Simulation summary

Task: estimate the r2SCAN result for Pb4La3BiO14 in No. 5.
Answer: cell volume per atom 15.2 Å3/atom

Task: estimate the r2SCAN result for ScZrGe in No. 139.
Answer: cell volume per atom 20.0 Å3/atom

Task: estimate the r2SCAN result for Nb2Ga in No. 136.
Answer: cell volume per atom 16.8 Å3/atom

In the lab, Tl2Ba2CaCu2O8 (I4/mmm) shows a volume of 14.52 Å³/atom (diffraction).
Q: What does r2SCAN give for Tl2Ba2CaCu2O8 in I4/mmm?
A: The cell volume per atom is 14.8 Å3/atom.